compound & space group & case & theory & remark & result & measured \\
\hline
triclinic As₄Cl₁₄P₂ & P1̄ & - & HSE06 & - & calculated least direct gap 3.10 eV & - \\
monoclinic Bi₂O₉Se₂ & C2/m & - & r2SCAN & - & calculated least direct gap 3.64 eV & - \\
rhombohedral CF₇N & R3m & - & HSE06 & - & calculated least direct gap 9.54 eV & - \\
orthorhombic thallium copper sulfide TlCu₃S₂ & Pbcn & - & HSE06 & - & calculated least direct gap 0.90 eV & - \\
CaDyTiTaO4N2 & Pc & - & HSE06 & 4f levels left out & calculated least direct gap 2.82 eV & - \\
monoclinic terbium orthoniobate & P2/c & - & HSE06 & 4f levels left out & calculated least direct gap 5.33 eV & - \\
Sc3InO6 & R-3 & - & HSE06 & - & calculated least direct gap 5.84 eV & - \\
AgPbZrVO6 & R3m & - & HSE06 & - & calculated least direct gap 3.21 eV & - \\
paratellurite (tellurium(IV) oxide) & - & - & HSE06+D3 & - & calculated least direct gap 4.31 eV; calculated band gap with spin-orbit coupling 4.15 eV; density 6.17 g/cm³; energy above competing phases -65 meV/atom & smallest direct gap = 3.79 eV (alpha-TeO2 (paratellurite), powder, diffuse reflectance spectroscopy), band gap = 3.69 eV (powder, 295 K, diffuse reflectance), density = 6 g/cm³ (paratellurite, 293 K) \\
orthorhombic F₂InNbO₂ & Pca2₁ & - & HSE06 & - & calculated least direct gap 3.11 eV & - \\
monoclinic ordered Hf₀.₅Zr₂.₅N₄ & Cm & - & r2SCAN & - & calculated least direct gap 0.46 eV & - \\
monoclinic Ga₃H₂O₇Sc₂ & P2/m & - & HSE06 & - & calculated least direct gap 4.77 eV; density 3.48 g/cm³ & - \\
trigonal S₁₄Se₁₀Te₆W₁₅ & P3 & - & HSE06+D3 & - & calculated least direct gap 1.13 eV; calculated band gap with spin-orbit coupling 0.89 eV; density 9.09 g/cm³; energy above competing phases 47 meV/atom & - \\
trigonal mercury tin selenide HgSnSe₂ & P3m1 & - & HSE06 & - & calculated least direct gap 0.88 eV & - \\
orthorhombic ordered W₀.₅Mo₀.₅S₂ & Pmma & - & HSE06 & - & calculated least direct gap 2.05 eV & W0.5Mo0.5S2 (alloy, P63/mmc): smallest direct gap = 1.85 eV (photoluminescence) \\
cubic ordered BeSe₀.₇₅S₀.₂₅ & P4̄3m & - & HSE06 & - & calculated least direct gap 3.43 eV; calculated band gap with spin-orbit coupling 3.30 eV; density 3.88 g/cm³; energy above competing phases 12 meV/atom & - \\
trigonal CMgS₂Y₂ & P3̄m1 & - & HSE06 & - & calculated least direct gap 1.41 eV; density 4.16 g/cm³; energy above competing phases 22 meV/atom & - \\
TlCu3O2 & I4/mmm & - & r²SCAN+U & - & calculated least direct gap 0.58 eV & - \\
monoclinic P₄Pd₂PtS₂ & P2₁/c & - & HSE06 & - & calculated least direct gap 1.90 eV & - \\
monoclinic B₃F₅O₂ & Cc & - & HSE06 & - & calculated least direct gap 10.92 eV & - \\
tetragonal Al₂CS & I4̄2d & - & HSE06 & - & calculated least direct gap 2.52 eV; density 2.68 g/cm³; energy above competing phases -19 meV/atom & - \\
trigonal ordered Ga₀.₂₅Al₀.₇₅N & P3m1 & - & HSE06 & - & calculated least direct gap 4.74 eV; calculated band gap with spin-orbit coupling 4.73 eV & Ga0.25Al0.75N (alloy, wurtzite, P63mc): band gap = 5.25 eV (film, 300 K, deep-UV photoluminescence) \\
hexagonal cesium barium antimonide CsBaSb & P6₃/mmc & - & HSE06 & - & calculated least direct gap 1.26 eV; calculated band gap with spin-orbit coupling 0.98 eV & - \\
c-boron nitride & - & spin-unpolarized & HSE06 & - & calculated least direct gap 10.65 eV; density 3.54 g/cm³ & BN (c-BN, diamond-like, F-43m): density = 3.43 g/cm³; BN (hexagonal (h-BN), P63/mmc): smallest direct gap = 6.45 eV (film, doped, 300 K, photocurrent excitation spectroscopy) \\
tetragonal GeRu₄SnTaY & P4/mmm & - & HSE06 & - & calculated least direct gap 0.57 eV & - \\
orthorhombic AlNOZn & I2₁2₁2₁ & - & r²SCANh & - & calculated least direct gap 3.42 eV; density 4.62 g/cm³; energy above competing phases 15 meV/atom & - \\
monoclinic cobalt iridium antimonide CoIrSb₆ & C2/m & - & HSE06 & - & calculated least direct gap 0.46 eV; calculated band gap with spin-orbit coupling 0.46 eV & - \\
monoclinic Ge₅P₆ & P2₁/m & - & HSE06 & - & calculated least direct gap 1.03 eV; density 3.12 g/cm³; energy above competing phases 28 meV/atom & - \\
paraelectric strontium bismuth tantalum oxide & I4/mmm & - & HSE06 & - & calculated least direct gap 4.02 eV; density 8.94 g/cm³; energy above competing phases 29 meV/atom & SrBi2Ta2O9 (Cmc21): band gap = 3.94 eV (photoconductivity); SrBi2Ta2O9 (orthorhombic layered perovskite, Cmc21): density = 8.785 g/cm³ (theoretical density from lattice constants) \\
monoclinic magnesium palladium oxide MgPdO₃ & C2/m & - & HSE06 & - & calculated least direct gap 3.23 eV & - \\
AcTaO4 & P21/c & - & HSE06 & - & calculated least direct gap 5.75 eV & - \\
monoclinic F₂NbO₂Tl & Cc & - & HSE06 & - & calculated least direct gap 4.14 eV & - \\